Computed values

InN2Sc in No. 166, substitutional iron on the indium site (Fe(In)), substituted fraction x = 1/8
functional: r²SCAN+rVV10
net magnetic moment of the simulation cell (spin only): 5 μ_B
largest local magnetic moment (spin contribution): 3.769 μ_B

WSSe in R3m, sheet, 4 layers
functional: MS2
remark: doubtful
ionization energy: 5.80 eV

HfNbS4 in No. 164, neutral sulfur vacancy (V(S)) (next to 3 Hf), 24 atoms/cell
functional: r²SCAN
density of states within about 0.4 eV of the Fermi energy: 0.482 states/eV per atom

Fe7Co4Ni3 in P4/mmm
functional: PBE+rVV10L
remark: doubtful: it includes the strain energy of another functional's geometry
E_f: 0.00 eV/atom

A15 GeTa3, neutral germanium vacancy (V(Ge)), Ta-rich limit, 32-atom supercell
functional: PET-OMAD-S (machine-learned potential)
formation enthalpy: 3.40 eV

(110) CN3Ti4 surface in No. 123, film 10.7 angstroms in thickness
functional: PET-OMat-S (machine-learned potential)
surface energy γ: 1.19 J m⁻²

r-BN in R3m, sheet, 2 layers
functional: MS2
calculated smallest direct gap: 5.032 eV
experiment: BN (hexagonal (h-BN), P63/mmc): smallest direct gap 6.4 eV (film, 300 K, photocurrent spectroscopy)

HfO4W, thin (010)-oriented layer, ~10 Å slab cut parallel to {110} of the tetragonal parent structure, with S occupying the outermost O sites
functional: PBEsol
density of states within about 0.2 eV of the Fermi energy: 0.584 states/eV per atom

(100) GeNiPdSi surface in No. 31, film 5.1 angstroms in thickness
functional: PBEsol
calculated bandgap: 0.00 eV

Ga2InP3 in No. 186, neutral phosphorus vacancy (V(P)) (next to 1 Ga and 3 In), 36 atoms/cell
functional: r²SCAN
calculated largest spacing between adjacent energy levels near the Fermi level: 0.322 eV
calculated highest occupied to lowest unoccupied eigenvalue gap: 0.000 eV

rock-salt HfC in Fm-3m, (110) surface, 9.7 Å film
functional: MS2
electron work function: 3.49 eV
experiment: HfC (Fm-3m): work function 4.63 eV

In2AlSb3 in I-4m2, (100) surface, 9.2 Å film
functional: PBE
average distance from each atom to its closest neighbor: 2.779 angstrom
vertical distance between the film's topmost and bottommost nuclei: 7.550 angstrom
shortest interatomic distance: 2.678 angstrom

WP2 in C2/m, (100) surface, 14.8 Å film
functional: PBE
electron work function: 4.58 eV

rutile GeO2 in P42/mnm, (101) surface, 4.8 Å film
functional: HSE06@PBE
calculated smallest direct gap: 5.325 eV
experiment: bulk GeO2 (rutile, P42/mnm): band gap 4.68 eV (10 K, optical absorption)

CuGaMg2S4 in No. 121
functional: PBEsol
conduction-band effective mass: 0.20 mₑ

Bi2Pd in I4/mmm, Sb substituting for Bi, under -1.2% of biaxial strain in the (001) plane, 1 in 18
functional: r²SCAN+D3(BJ)-ATM
ΔE_sub: -0.02 eV

CsKGe2I6 in R3m
functional: r²SCAN
volume per atom: 44.5 Å³ per atom

Ga4Nb3Ta3 in No. 38, substitutional tin on the gallium site (Sn(Ga)) (site 1 of 3), 25% Sn-doped
functional: r²SCAN
density of states within about 0.4 eV of the Fermi energy: 0.349 states/eV per atom

(010) Au2S3 surface in No. 43, film 3.6 angstroms in thickness
functional: PBE
remark: doubtful: the gap is so narrow that the bands may be crossed or inverted
calculated smallest direct gap: 0.024 eV

In2SSe in No. 164
functional: LDA
remark: doubtful: it includes the strain energy of another functional's geometry
E_f: -0.55 eV/atom

(110) chalcopyrite CuGaTe2 surface, film 8.5 angstroms in thickness
functional: PBEsol
electron affinity (EA): 3.92 eV

LiO in No. 189, substitutional chlorine on the oxygen site (Cl(O)) (site 2 of 2), substituted fraction x = 1/18
functional: PBEsol
net magnetic moment of the simulation cell (spin only): 1 μ_B
largest local magnetic moment (spin contribution): 0.078 μ_B

(001) Co3Cu2 surface in No. 71, film 6.3 angstroms in thickness
functional: MEAM (force field)
surface energy γ: 1.55 J m⁻²

BiAuO3 in Ama2, (010) surface, 19.8 Å film
functional: PBEsol
average distance from each atom to its closest neighbor: 2.045 angstrom
vertical distance between the film's topmost and bottommost nuclei: 17.51 angstrom
shortest interatomic distance: 1.941 angstrom

InS in No. 194, freestanding sheet, 4-layer
functional: PBE0@PBE
calculated bandgap: 2.42 eV
experiment: bulk InS (orthorhombic, Pnnm): band gap 2.11 eV (single crystal, 10 K, optical absorption)

CoCuNi in No. 156, neutral nickel vacancy (V(Ni)), 27-site supercell, all Δμ = 0 relative to the elemental phases
functional: PET-OMat-S (machine-learned potential)
formation enthalpy: 1.62 eV

HfO2, thin (100)-oriented layer, ≈7-Å-thick layer
functional: HSE06
electron affinity (EA): 1.57 eV

alpha-AuSe, substitutional bromine on the selenium site (Br(Se)) (site 1 of 2), substituted fraction x = 1/12
functional: LDA
density of states within about 0.4 eV of the Fermi energy: 0.195 states/eV per atom

BaO6SrTi2 in No. 99, substitutional nitrogen on the oxygen site (N(O)) (site 3 of 4), substituted fraction x = 1/18
functional: PBEsol
net magnetic moment of the simulation cell (spin only): 1 μ_B
largest local magnetic moment (spin contribution): 0.428 μ_B

AlAs2Ga3N2 in No. 156, substitutional tin on the aluminum site (Sn(Al)), substituted fraction x = 1/4
functional: AM05
remark: doubtful: it includes the strain energy of another functional's geometry
ΔE_sub: 1.91 eV

TaNb3AsP3 in Cm, (010) surface, 5.0 Å film
functional: optB88-vdW
density of states within about 0.2 eV of the Fermi energy: 0.638 states/eV per atom

rutile-type F2Ni
functional: LDA
largest local magnetic moment (spin contribution): 1.557 μ_B
experiment: ordered moment 1.96 μB (rutile with small orthorhombic distortion below TN, single crystal, for Ni, 10 K, high-energy nonresonant magnetic x-ray diffraction)